Simulation summary

r²SCAN gives palladium ((001) in-plane biaxial strain of -2%) a resistivity from phonons at 300 K (in the basal plane) of 9.825 μΩ cm, a resistivity from phonons at 300 K (along c) of 9.489 μΩ cm, an electron-phonon coupling constant λ of 0.421 and an electrons' mean free path at 300 K of 7.223 nm. When unstrained Pd (Fm-3m) is measured, the resistivity is 10.8 μΩ cm (bulk value).
PBEsol predicts that B2 ZrRu (Pm-3m, #221) ((001) in-plane biaxial strain of +1.5%) has a resistivity from phonons at 300 K (in the basal plane) of 7.145 μΩ cm, a resistivity from phonons at 300 K (along c) of 6.821 μΩ cm, an electron-phonon coupling constant λ of 0.176 and an electrons' mean free path at 300 K of 29.95 nm.
PBEsol gives hexagonal tungsten monocarbide (P-6m2, #187) a resistivity from phonons at 300 K (in the basal plane) of 11.11 μΩ cm, a resistivity from phonons at 300 K (along c) of 11.21 μΩ cm, an electron-phonon coupling constant λ of 0.155 and an electrons' mean free path at 300 K of 25.12 nm. When it is measured, the resistivity is 20 μΩ cm (δ-WC, hexagonal) and the resistivity is 20 μΩ cm (298 K).
PBEsol gives WC-type niobium mononitride (remark: doubtful) a resistivity from phonons at 300 K (in the basal plane) of 27.41 μΩ cm, a resistivity from phonons at 300 K (along c) of 39.01 μΩ cm, an electron-phonon coupling constant λ of 0.101 and an electrons' mean free path at 300 K of 21.27 nm. Measurements on NbN (cubic, Fm-3m) find a resistivity of 58 μΩ cm. Measurements on NbN (phase not stated) find a resistivity of 78 μΩ cm and an electron–phonon coupling constant of 0.95 (femtosecond pump-probe reflectivity).
r²SCAN predicts that Lu (P63/mmc) has a resistivity from phonons at 300 K (in the basal plane) of 73.20 μΩ cm, a resistivity from phonons at 300 K (along c) of 31.89 μΩ cm, an electron-phonon coupling constant λ of 0.656 and an electrons' mean free path at 300 K of 2.293 nm. When Lu (P63/mmc) is measured, the resistivity is 76.6 μΩ cm (in the basal plane, 295 K, handbook value), the resistivity is 34.7 μΩ cm (single crystal, along c, 298 K) and the electron–phonon coupling constant is 0.31.
PBEsol gives rutile ruthenium oxide ((001) in-plane biaxial strain of +1%) (remark: doubtful) a resistivity from phonons at 300 K (in the basal plane) of 51.81 μΩ cm, a resistivity from phonons at 300 K (along c) of 53.33 μΩ cm, an electron-phonon coupling constant λ of 1.894 and an electrons' mean free path at 300 K of 4.143 nm. When unstrained RuO2 (P42/mnm) is measured, the resistivity is 40 μΩ cm (298 K) and the resistivity is 36 μΩ cm (along c, 295 K, AC four-probe).
PBEsol predicts that Ti2InC MAX phase (at a pressure of 7.5 GPa) has a resistivity from phonons at 300 K (in the basal plane) of 7.572 μΩ cm, a resistivity from phonons at 300 K (along c) of 33.88 μΩ cm, an electron-phonon coupling constant λ of 0.122 and an electrons' mean free path at 300 K of 19.85 nm. Measurements on Ti2InC (P63/mmc) at ambient pressure find a resistivity of 20 μΩ cm (300 K) and a resistivity of 20 μΩ cm (polycrystal, 295 K).
r²SCAN predicts that AlAg (P3m1, #156) has a resistivity from phonons at 300 K (in the basal plane) of 8.562 μΩ cm, a resistivity from phonons at 300 K (along c) of 9.483 μΩ cm, an electron-phonon coupling constant λ of 0.379 and an electrons' mean free path at 300 K of 16.31 nm.
r²SCAN predicts that anti-rutile dititanium nitride has a resistivity from phonons at 300 K (in the basal plane) of 38.73 μΩ cm, a resistivity from phonons at 300 K (along c) of 13.66 μΩ cm, an electron-phonon coupling constant λ of 0.375 and an electrons' mean free path at 300 K of 5.722 nm.
r²SCAN predicts that TaIr2Al (P4/mmm, #123) (remark: doubtful) has a resistivity from phonons at 300 K (in the basal plane) of 8.781 μΩ cm.
r²SCAN gives rock-salt YS (Fm-3m) (-0.8% biaxial strain in the (001) plane) a resistivity from phonons at 300 K (in the basal plane) of 22.55 μΩ cm, a resistivity from phonons at 300 K (along c) of 24.91 μΩ cm, an electron-phonon coupling constant λ of 0.704 and an electrons' mean free path at 300 K of 4.369 nm.
r²SCAN gives AlCu (P63/mmc) a resistivity from phonons at 300 K (in the basal plane) of 8.395 μΩ cm, a resistivity from phonons at 300 K (along c) of 6.756 μΩ cm, an electron-phonon coupling constant λ of 0.261 and an electrons' mean free path at 300 K of 19.58 nm. Measurements on AlCu (C2/m) find a resistivity of 11.4 μΩ cm.